First-principles data

crystal  space group  case  functional  remark  result  expt.
rhombohedral Al1 In3 N4  R3m  -  GFN1-xTB (tight binding)  -  incompressibility 80 GPa  -
HfNbN2  C2  -  LDA  -  near-Fermi-level density of states (DOS, window half-width ≈ 0.4 eV) 0.334 states/eV per atom  -
4H hexagonal Ag  -  relaxed from P63/mmc  EAM (force field)  -  atomic volume 17.2 A^3/atom  volume 18.04 Å³/atom (diffraction)
Ag3Cu3SnSb  Pmm2  at 8 GPa  PBEsol  -  near-Fermi-level density of states (DOS, window half-width ≈ 0.2 eV) 0.212 states/eV per atom  -
HfPtSn  F-43m  -  PBE  -  calculated VBM–CBM gap 0.89 eV  -
monoclinic Hg2 Te3 Zn1  C2  ε_[100] = +1%, uniaxial  PBE  without LO-TO splitting  highest-frequency Γ mode without LO–TO splitting 182 cm⁻¹  -
Co2Pt2PdNi  C2/m  -1% biaxial strain in the (001) plane  WC  -  near-Fermi-level density of states (DOS, window half-width ≈ 0.2 eV) 1.090 states/eV per atom; spin polarization ratio near the Fermi energy -57.63 %; largest local magnetic moment (spin contribution) 1.958 μ_B  -
tetragonal In1 O4 V1  I41/a  using the YVO4 cell parameters  B3LYP  -  calculated VBM–CBM gap 3.27 eV  -
ScNb3  P2/m  -3% uniaxial strain along [100]  PET-OMat-S (machine-learned potential)  -  strain energy 5.176 meV per atom; longitudinal stress in uniaxial tension (+) or compression (−) -3.105 GPa  -
monoclinic In1 N8 Sc7  C2/m  (010)-plane biaxial strain: +0.5%  PBE  -  directionally averaged hole effective mass (harmonic mean) 0.391 mₑ; strain energy 0.781 meV per atom; mean in-plane stress σ∥ (positive = tensile) 2.153 GPa  -
trigonal Sn1 Te4 Zr1  P-3m1  -  vdW-DF-C09  -  atomic volume 30.7 A^3/atom  -
WCo  P-6m2  on the lattice of WRu  PBEsol  -  calculated VBM–CBM gap 0.00 eV  -
tetragonal Hf1 O8 Zr3  I-42m  -  PBE  -  calculated VBM–CBM gap 4.08 eV  -
tetragonal Ba1 Ca1 O6 Zr2  P4/mmm  -  MACE-MPA-0 (machine-learned potential)  -  atomic volume 14.9 A^3/atom  -
cubic Sn3 Sr1  Pm-3m  -  PBEsol  -  atomic volume 27.3 A^3/atom  -
NbVP  Pnma  -  PBE  -  atomic volume 14.2 A^3/atom  -
cubic Ac2 Pb1 Zn1  Fm-3m  -  r2SCAN  -  atomic volume 33.3 A^3/atom  -
monoclinic B2 Co1 Ni1  P21/m  -  PBE  -  near-Fermi-level density of states (DOS, window half-width ≈ 0.2 eV) 0.466 states/eV per atom  -
monoclinic Se2 Si1  P21/c  -  PBEsol+D3(BJ)  -  calculated lowest direct band-gap energy E_dir 2.188 eV  -
4H-PbI2  -  -  rev-vdW-DF2  -  frequency of the lowest Γ-point optical mode (negative values denote imaginary frequencies) 15.02 cm⁻¹  -
tetragonal C2 Ge1 Si3  I-4m2  ε_[110] = -1.6%, uniaxial  vdW-DF  -  near-Fermi-level density of states (DOS, window half-width ≈ 0.2 eV) 0.190 states/eV per atom  -
TiMoCo2Al4  Pmm2  -  WC  -  magnetic moment 0.19 Bohr magnetons per atom  -
simple cubic Sn  -  -  PBEsol+D3(BJ)  -  mean carrier speed at the Fermi energy 13.55 10⁵ m/s; VRH shear modulus G 17.26 GPa; aggregate Young's modulus Y (VRH) 47.33 GPa; c11 157.8 GPa; c12 13.09 GPa; c44 2.50 GPa  Sn (I41/amd): Young's modulus 55 GPa (298 K); Sn (body-centred tetragonal, I41/amd): shear modulus 19 GPa
Ba3Ga3Si2NbO14  P321  -  LDA  -  effective mass of electrons 0.92 mₑ  -